Computed values

crystal, space group, theory, incompressibility [GPa], measured
Ga₂SeTe₂, Imm2, DFT (PBEsol), 27, "Ga2SeTe2 (defect zincblende, semi-periodic 2D vacancy structures, F-43m): bulk modulus = 40.5 GPa (powder, 300 K, high-pressure X-ray diffraction in diamond anvil cell)"
Ta, Pm-3n, DFT (r2SCAN), 206, "Ta (bcc, Im-3m): bulk modulus = 196 GPa (single crystal, 300 K, adiabatic)"
BeCd₄S₅, I-4m2, PET-MAD-S 1.6+D3(BJ) (machine-learned potential), 68, -
Ni₃Fe, I4/mmm, DFT (r2SCAN), 209, -
PtCoSn, C2/m, DFT (PBEsol), 180, -
In₂HfF₈, C2/m, DFT (PBEsol), 33, -
GaK₂H₅, P4/mmm, DFT (r2SCAN), 22, -
Al₃Rh₄Sc, R-3m, DFT (PBEsol), 195, -